Calculated properties

| Compound | Symmetry | System | lab value | Theory | Magnetic moment [Bohr magnetons per atom] |
|---|---|---|---|---|---|
| MnFePtCo5 | Pmmm | -1% uniaxial strain along [010] | - | GGA-PBEsol | 1.74 |
| L10 NiFe | P4/mmm | started as Cmmm | Fe0.5Ni0.5 (alloy, Fm-3m): saturation moment per atom 1.65 μB (magnetisation) | LDA | 1.51 |
| MnS | R-3m | -3.6% biaxial strain in the (0001) plane, other dimensions held | - | GGA-PBEsol | 0.00 |
| MnNiP2S6 | C2 | - | - | GGA-PBEsol | 0.30 |
| Li4AgFeO4 | Aea2 | - | - | r²SCAN | 0.50 |
| CoNi3 | R-3m | biaxially strained by +3% in the (0001) plane | unstrained Co0.25Ni0.75 (alloy, fcc, Fm-3m): saturation moment per atom 0.876 μB (298 K) | LDA | 0.82 |
| V2WO8 | Cm | - | - | r²SCAN | 0.00 |
| monoclinic nickel tungstate | - | biaxially strained by -1.5% in the (001) plane | - | GGA-PBE | 0.33 |
| MnFePd6 | Fm-3m | - | - | GGA-PBE | 1.12 |
| Mg4MnO5 | R-3m | +0.8% strain applied along the [0001] axis | - | PBE+U | 0.50 |
| FeCoNi | I4mm | - | Fe0.333Co0.333Ni0.333 (alloy, Fm-3m): saturation moment per atom 1.702 μB (5 K, SQUID magnetometry) | r²SCAN | 1.75 |
| Sb2FeGaO6 | R3 | - | - | revPBE | 0.50 |
| bcc iron | - | biaxially strained by -1.5% in the (001) plane | unstrained Fe (Im-3m): saturation moment per atom 2.22 μB (bulk) | r²SCAN | 2.60 |
| SnSrRu2O6 | Imm2 | - | - | PW91 | 0.23 |
| PdMnO3 | Pmma | - | - | PBE+U | 0.00 |
| CuGaO2 | P3m1 | - | - | GGA-PBEsol | 0.03 |